Within r²SCAN+U, Ni2ScRuO6 in R3 is found to have a volume of 10.5 Å³/atom.

colquiriite-type LiSrGaF6 in P-31c was studied in GGA-PBE, where its volume equals 13.8 Å³/atom.

MoVRbCl$_{6}$ in P3m1 was studied in HSE, where its volume equals 30.6 Å³/atom.

HgCu$_{3}$F$_{8}$ in C2/m was studied in r²SCAN, where its volume equals 12.6 Å³/atom.

Within r²SCAN+U, VHg$_{2}$F$_{6}$ in Imma is found to have a volume of 34.7 Å³/atom.

MnFeCoAs in I41/amd was studied in r²SCAN, where its volume equals 13.7 Å³/atom.

Within r²SCAN, ScRbO$_{2}$ in P6$_{3}$/mmc is found to have a volume of 14.6 Å³/atom. Experiment gives it a volume of 14.63 Å³/atom (diffraction).

Within GGA-PBE, Sm7Rh3 in P63mc is found to have a volume of 27.4 Å³/atom.